Relaxed structures from a DFT study of Pb on Be's site in BeO (P63mc)

They can include metastable forms and reference structures, such as a clean host or a free molecule. Learned potentials proposed many of the starting structures, and made any amorphous part.

A periodic cell (Be51O52Pb, charge -2), relaxed in DD-RSH-CAM with forces of up to 0.20 eV/Å left:
104
Lattice="6.7271 6.991 0 -2.6908 9.3213 0 4.0363 2.3303 8.741" pbc="T T T"
Be 4.167 8.606 0.005
Pb -0.114 1.637 0.209
O 5.362 6.242 1.648
O 1.328 8.541 1.649
O 1.324 3.878 1.657
O 4.021 3.875 1.65
O 0.002 6.204 1.658
O 2.692 6.216 1.66
O -1.333 8.528 1.651
O 3.968 8.542 1.741
O 0.028 10.865 1.676
O 2.709 10.886 1.659
O 5.366 10.939 1.731
O 4.012 13.233 1.651
Be 2.677 3.09 2.181
Be 1.344 5.439 2.175
Be 4.026 5.433 2.178
Be -0.003 7.76 2.173
Be 2.656 7.773 2.196
Be -1.326 10.087 2.239
Be 1.36 10.092 2.168
Be 4.045 10.102 2.206
Be 2.682 12.432 2.179
Be 5.365 12.463 2.191
Be 4.031 14.789 2.158
Be 5.275 7.775 2.353
O 6.683 8.578 2.434
Be 6.684 10.197 2.369
O 2.68 3.099 3.842
O 4.024 5.413 3.834
O 1.347 5.457 3.819
O 0.004 7.751 3.83
O 2.657 7.769 3.849
O 1.369 10.076 3.804
O 2.685 12.429 3.826
O 5.368 12.463 3.835
O 4.033 14.783 3.801
O 8.168 7.696 3.905
O 4.051 10.097 3.855
O 5.25 7.71 3.955
O 6.716 10.247 3.965
Be 6.727 8.55 4.18
Be 2.694 10.845 4.334
Be 4.042 13.238 4.33
Be 1.347 3.931 4.401
Be 4.027 3.871 4.379
Be 2.675 6.226 4.351
Be 5.375 6.196 4.377
Be 1.333 8.533 4.369
Be 3.989 8.541 4.431
Be 0.029 10.834 4.356
Be 5.358 10.923 4.432
Be 6.72 13.211 4.364
Be 5.4 15.515 4.384
O 2.674 10.802 5.925
O 4.075 13.241 5.925
O 6.746 17.807 5.948
O 4.043 3.877 6.041
O 2.671 6.237 5.961
O 5.437 6.22 5.966
O 1.333 8.525 6.014
O 6.743 8.56 6.012
O 8.067 10.914 5.995
O 6.716 13.211 5.996
O 5.388 15.513 6.018
O 4.024 8.542 6.056
O 5.354 10.894 6.057
Be 2.787 12.359 6.443
Be 2.629 3.033 6.47
Be 4.059 5.533 6.47
Be 5.415 7.79 6.542
Be 8.059 7.757 6.528
Be 1.344 10.08 6.523
Be 8.062 12.451 6.532
Be 4.044 14.746 6.527
Be 2.683 7.765 6.59
Be 4.025 10.102 6.594
Be 6.734 10.103 6.574
Be 5.37 12.437 6.584
Be 6.722 14.751 6.558
O 3.196 12.105 7.864
O 4.111 5.939 7.96
O 9.052 9.762 7.952
O 8.025 12.502 8.136
O 6.724 5.405 8.177
O 8.023 7.656 8.203
O 2.644 7.814 8.223
O 5.46 7.84 8.21
O 4.073 9.992 8.231
O 6.693 10.125 8.213
O 5.474 12.451 8.227
O 6.72 14.771 8.207
O 8.068 17.082 8.177
Be 5.435 6.308 8.678
Be 9.347 8.443 8.675
Be 4.045 8.506 8.734
Be 6.753 8.593 8.724
Be 2.757 10.854 8.68
Be 5.393 10.869 8.723
Be 4.033 13.136 8.694
Be 9.422 13.129 8.738
Be 6.748 13.223 8.731
Be 5.356 15.486 8.727
Be 8.069 15.549 8.732

A periodic cell (Be51O52Pb, charge -3, net moment 1 μB), relaxed in DD-RSH-CAM:
104
Lattice="6.7271 6.991 0 -2.6908 9.3213 0 4.0363 2.3303 8.741" pbc="T T T"
Be 5.475 10.609 0.043
Be 2.742 10.888 -0.001
Pb -0.049 1.512 0.278
O 1.348 3.904 1.686
O 4.02 3.859 1.66
O 0.004 6.199 1.668
O 2.693 6.222 1.673
O 5.334 6.187 1.712
O -1.317 8.492 1.728
O 1.331 8.54 1.669
O 3.983 8.541 1.719
O 0.029 10.856 1.689
O 2.712 10.879 1.668
O 5.357 10.925 1.741
O 4.012 13.226 1.665
Be 2.673 3.087 2.184
Be 1.345 5.442 2.175
Be 4.016 5.413 2.194
Be 0.003 7.74 2.19
Be 2.667 7.775 2.196
Be 1.361 10.089 2.176
Be 4.048 10.097 2.213
Be 2.686 12.429 2.18
Be 5.367 12.451 2.18
Be 4.028 14.774 2.185
Be 5.29 7.737 2.337
Be -1.307 10.042 2.287
Be 6.699 10.165 2.308
O 6.709 8.544 2.473
O 2.681 3.094 3.847
O 4.01 5.405 3.848
O 1.342 5.464 3.818
O 2.662 7.775 3.845
O 1.376 10.075 3.814
O 2.688 12.427 3.83
O 5.373 12.462 3.836
O 4.038 14.777 3.821
O 0.016 7.741 3.854
O 8.191 7.684 3.937
O 4.049 10.093 3.861
O 5.238 7.705 3.959
O 6.71 10.249 3.953
Be 6.725 8.553 4.158
Be 2.665 6.23 4.35
Be 2.698 10.846 4.345
Be 4.051 13.237 4.331
Be 1.335 3.934 4.382
Be 4.023 3.87 4.385
Be 5.375 6.194 4.378
Be 1.341 8.53 4.384
Be 3.992 8.539 4.445
Be 0.039 10.837 4.373
Be 5.362 10.921 4.43
Be 6.724 13.206 4.378
Be 5.411 15.508 4.407
O 2.647 6.24 5.939
O 2.675 10.816 5.933
O 4.087 13.253 5.915
O 4.04 3.882 6.03
O 5.455 6.22 5.953
O 1.337 8.53 6.015
O 6.743 8.565 6.025
O 8.049 10.931 5.966
O 6.719 13.211 6.014
O 5.402 15.523 6.035
O 6.754 17.821 5.958
O 4.029 8.544 6.066
O 5.351 10.899 6.061
Be 2.789 12.384 6.429
Be 2.612 3.06 6.459
Be 4.052 5.547 6.455
Be 1.346 10.082 6.534
Be 8.072 12.45 6.536
Be 4.053 14.758 6.531
Be 2.696 7.758 6.628
Be 5.411 7.782 6.57
Be 8.069 7.778 6.559
Be 4.014 10.109 6.627
Be 6.726 10.103 6.572
Be 5.369 12.44 6.594
Be 6.734 14.756 6.57
O 3.232 12.164 7.838
O 4.073 6.02 7.873
O 8.947 9.82 7.903
O 6.749 5.425 8.172
O 8.043 7.679 8.225
O 5.463 7.84 8.228
O 2.637 7.87 8.224
O 4.061 10.028 8.242
O 6.655 10.133 8.228
O 5.495 12.461 8.238
O 8.058 12.452 8.159
O 6.731 14.762 8.215
O 8.04 17.073 8.161
Be 5.379 6.255 8.676
Be 4.024 8.531 8.728
Be 9.4 8.547 8.698
Be 6.749 8.58 8.734
Be 5.35 10.872 8.736
Be 8.094 10.881 8.704
Be 2.599 11.014 8.736
Be 4.055 13.173 8.685
Be 5.37 15.507 8.73
Be 8.077 15.561 8.731

A periodic cell (Be51O52Pb, charge -4), relaxed in DD-RSH-CAM with forces of up to 0.13 eV/Å left:
104
Lattice="6.7271 6.991 0 -2.6908 9.3213 0 4.0363 2.3303 8.741" pbc="T T T"
Be 5.531 6.389 0.002
Be 5.459 10.631 0.016
Be -0.277 10.935 0.015
Pb -0.002 1.549 0.296
O 1.364 3.926 1.735
O 4.023 3.855 1.667
O 0.001 6.204 1.671
O 2.697 6.227 1.678
O 5.341 6.176 1.742
O -1.315 8.502 1.724
O 1.331 8.54 1.671
O 3.982 8.546 1.727
O 0.046 10.865 1.742
O 2.72 10.878 1.669
O 5.363 10.924 1.738
O 4.016 13.228 1.666
Be 2.681 3.096 2.207
Be 4.018 5.412 2.183
Be 1.352 5.455 2.176
Be 0.006 7.747 2.186
Be 2.671 7.778 2.187
Be 1.369 10.089 2.167
Be 4.054 10.095 2.208
Be 2.688 12.428 2.173
Be 5.37 12.45 2.178
Be 4.034 14.777 2.192
Be 5.312 7.743 2.299
Be -1.289 10.054 2.302
Be 6.719 10.171 2.305
O 6.728 8.547 2.483
O 4.011 5.404 3.848
O 1.337 5.474 3.818
O 2.665 7.777 3.844
O 1.386 10.07 3.813
O 2.69 12.426 3.827
O 5.371 12.461 3.836
O 4.046 14.776 3.825
O 2.686 3.097 3.861
O 0.015 7.743 3.855
O 8.192 7.681 3.944
O 4.055 10.092 3.86
O 5.247 7.71 3.951
O 6.708 10.248 3.953
Be 6.724 8.552 4.18
Be 2.662 6.233 4.339
Be 2.703 10.84 4.338
Be 4.053 13.237 4.335
Be 1.329 3.943 4.376
Be 4.026 3.871 4.386
Be 5.378 6.2 4.372
Be 1.345 8.528 4.384
Be 4 8.535 4.442
Be 0.046 10.828 4.371
Be 5.365 10.919 4.437
Be 6.72 13.208 4.384
Be 5.415 15.511 4.419
O 2.632 6.24 5.917
O 5.455 6.216 5.943
O 2.678 10.803 5.917
O 8.04 10.944 5.947
O 4.082 13.25 5.912
O 6.771 17.808 5.941
O 4.042 3.881 6.021
O 1.34 8.522 6.014
O 6.74 8.561 6.029
O 6.71 13.213 6.014
O 5.406 15.521 6.036
O 4.027 8.541 6.064
O 5.348 10.891 6.059
Be 2.606 3.057 6.431
Be 4.04 5.545 6.429
Be 2.784 12.374 6.417
Be 1.349 10.076 6.528
Be 8.062 12.449 6.528
Be 4.056 14.758 6.53
Be 2.703 7.746 6.632
Be 5.407 7.769 6.598
Be 8.077 7.796 6.603
Be 4.019 10.109 6.632
Be 6.738 10.095 6.601
Be 5.352 12.429 6.635
Be 6.729 14.752 6.575
O 4.024 6.055 7.823
O 8.884 9.789 7.823
O 3.232 12.124 7.811
O 8.063 12.456 8.149
O 8.06 17.064 8.149
O 6.753 5.435 8.151
O 8.022 7.662 8.226
O 5.445 7.825 8.239
O 2.624 7.871 8.231
O 4.055 10.016 8.248
O 6.644 10.119 8.238
O 5.512 12.428 8.231
O 6.729 14.756 8.214
Be 5.327 6.113 8.697
Be 4.034 8.516 8.725
Be 6.753 8.558 8.722
Be 5.357 10.887 8.725
Be 8.175 10.881 8.699
Be 2.621 10.979 8.705
Be 6.758 13.2 8.729
Be 5.363 15.513 8.722
Be 8.062 15.561 8.727

A periodic cell (Be51O52Pb, charge -1, atomic moments summing to 0.6 μB), relaxed in r2SCAN with forces of up to 0.11 eV/Å left:
104
Lattice="6.7271 6.991 0 -2.6908 9.3213 0 4.0363 2.3303 8.741" pbc="T T T"
Be 2.727 10.879 0
Pb 0.098 1.576 0.158
O -0.002 6.211 1.649
O 2.7 6.225 1.648
O 1.337 8.543 1.649
O 4.037 8.544 1.649
O -1.34 8.563 1.646
O 5.404 10.879 1.647
O 1.353 3.909 1.687
O 4.029 3.867 1.655
O 5.36 6.21 1.665
O 0.024 10.858 1.681
O 2.719 10.879 1.654
O 4.028 13.223 1.653
Be 2.687 3.1 2.195
Be 4.027 5.423 2.185
Be 1.355 5.456 2.176
Be 0.001 7.763 2.181
Be 2.689 7.775 2.172
Be 1.371 10.092 2.176
Be 4.061 10.092 2.179
Be 2.689 12.431 2.183
Be 5.38 12.44 2.179
Be 4.03 14.781 2.175
Be 5.341 7.744 2.299
Be 6.745 10.178 2.345
O 6.748 8.558 2.375
Be -1.269 10.069 2.355
O 4.021 5.413 3.84
O 1.348 5.467 3.812
O 0.007 7.751 3.83
O 2.676 7.784 3.817
O 1.374 10.088 3.811
O 4.06 10.092 3.829
O 2.689 12.428 3.833
O 5.372 12.448 3.822
O 4.042 14.777 3.817
O 2.687 3.1 3.853
O 5.28 7.716 3.934
O 8.178 7.698 3.95
O 6.717 10.228 3.95
Be 6.727 8.55 4.237
Be 2.676 6.236 4.334
Be 2.706 10.852 4.335
Be 4.042 13.226 4.337
Be 1.347 3.936 4.385
Be 4.03 3.875 4.386
Be 5.374 6.196 4.382
Be 1.341 8.543 4.361
Be 4.009 8.539 4.407
Be 0.044 10.853 4.388
Be 5.362 10.913 4.416
Be 6.729 13.205 4.363
Be 5.404 15.504 4.41
O 2.649 6.251 5.945
O 2.692 10.82 5.949
O 5.418 6.21 5.988
O 1.332 8.544 6.006
O 4.026 8.537 6.041
O 6.736 8.554 6.005
O 5.35 10.892 6.046
O 8.047 10.929 5.978
O 4.069 13.222 5.955
O 6.724 13.213 6.01
O 5.391 15.513 6.031
O 6.75 17.833 5.982
O 4.041 3.881 6.062
Be 4.018 5.533 6.471
Be 5.407 7.771 6.547
Be 8.066 7.764 6.543
Be 1.343 10.097 6.533
Be 6.719 10.098 6.543
Be 9.331 10.059 6.484
Be 2.776 12.366 6.457
Be 8.073 12.445 6.534
Be 4.046 14.749 6.54
Be 2.672 7.782 6.558
Be 4.033 10.081 6.57
Be 5.39 12.439 6.568
Be 6.727 14.757 6.562
O 3.963 5.919 7.979
O 8.968 9.871 7.962
O 3.112 12.136 7.972
O 6.756 5.42 8.174
O 8.038 7.682 8.208
O 5.431 7.792 8.208
O 2.618 7.865 8.21
O 4.066 9.999 8.215
O 6.633 10.11 8.203
O 5.472 12.441 8.217
O 8.091 12.439 8.191
O 6.735 14.759 8.211
O 8.053 17.116 8.188
Be 5.381 6.22 8.716
Be 4.056 8.505 8.732
Be 9.341 8.533 8.706
Be 6.731 8.551 8.722
Be 2.753 10.784 8.7
Be 7.989 10.845 8.698
Be 5.356 10.872 8.732
Be 4.088 13.184 8.716
Be 9.374 13.321 8.704
Be 5.371 15.505 8.732
Be 8.037 15.584 8.74

A periodic cell (Be51O52Pb, charge -3, atomic moments summing to 0.6 μB), relaxed in r2SCAN with forces of up to 0.16 eV/Å left:
104
Lattice="6.7271 6.991 0 -2.6908 9.3213 0 4.0363 2.3303 8.741" pbc="T T T"
Be 4.257 8.598 0.02
Be -0.182 10.873 0.008
Be 2.709 10.869 -0.001
Pb 0.004 1.602 0.273
O 1.357 3.916 1.702
O 4.025 3.867 1.665
O 0.003 6.206 1.668
O 2.697 6.231 1.669
O 5.348 6.206 1.68
O -1.326 8.523 1.675
O 1.326 8.538 1.665
O 3.98 8.556 1.731
O 0.055 10.871 1.729
O 2.721 10.884 1.668
O 5.373 10.931 1.717
O 4.017 13.231 1.661
Be 2.683 3.097 2.203
Be 4.021 5.426 2.182
Be 1.355 5.453 2.179
Be -0.002 7.757 2.184
Be 2.668 7.783 2.186
Be 1.373 10.089 2.17
Be 4.056 10.104 2.208
Be 2.687 12.431 2.18
Be 5.371 12.457 2.191
Be 4.03 14.79 2.168
Be 5.306 7.767 2.299
Be -1.297 10.083 2.268
Be 6.715 10.19 2.334
O 6.713 8.569 2.476
O 4.017 5.409 3.839
O 1.346 5.473 3.819
O 0.008 7.746 3.845
O 2.661 7.778 3.843
O 1.383 10.07 3.808
O 2.686 12.427 3.829
O 5.369 12.464 3.837
O 4.039 14.782 3.809
O 2.683 3.101 3.858
O 8.187 7.686 3.931
O 4.06 10.096 3.857
O 5.248 7.708 3.952
O 6.712 10.259 3.965
Be 6.727 8.553 4.203
Be 2.671 6.235 4.345
Be 2.701 10.841 4.334
Be 4.044 13.238 4.335
Be 1.34 3.942 4.391
Be 4.026 3.873 4.384
Be 5.376 6.199 4.374
Be 1.339 8.533 4.38
Be 3.998 8.538 4.434
Be 0.043 10.832 4.363
Be 5.362 10.924 4.444
Be 6.722 13.207 4.382
Be 5.405 15.513 4.406
O 2.649 6.239 5.939
O 2.674 10.796 5.917
O 4.073 13.247 5.923
O 6.764 17.804 5.944
O 4.041 3.88 6.034
O 5.445 6.215 5.958
O 1.337 8.519 6.021
O 6.743 8.56 6.017
O 8.054 10.936 5.972
O 6.708 13.21 6.015
O 5.398 15.517 6.034
O 4.025 8.536 6.065
O 5.346 10.894 6.068
Be 2.77 12.365 6.427
Be 2.619 3.049 6.457
Be 4.044 5.528 6.454
Be 1.348 10.079 6.529
Be 8.062 12.446 6.54
Be 4.048 14.751 6.538
Be 2.689 7.753 6.604
Be 5.413 7.773 6.57
Be 8.074 7.779 6.56
Be 4.019 10.104 6.616
Be 6.741 10.105 6.603
Be 5.349 12.436 6.624
Be 6.725 14.748 6.574
O 3.19 12.09 7.834
O 4.047 5.992 7.894
O 8.941 9.768 7.876
O 6.747 5.426 8.167
O 8.039 7.654 8.225
O 2.627 7.829 8.239
O 5.46 7.818 8.229
O 4.052 9.989 8.248
O 6.649 10.119 8.225
O 5.468 12.446 8.244
O 8.057 12.48 8.157
O 6.726 14.757 8.219
O 8.056 17.072 8.171
Be 5.385 6.211 8.7
Be 4.051 8.497 8.739
Be 9.38 8.528 8.691
Be 6.755 8.59 8.726
Be 2.706 10.875 8.692
Be 5.372 10.882 8.731
Be 9.44 13.149 8.73
Be 5.361 15.488 8.736
Be 8.055 15.555 8.739
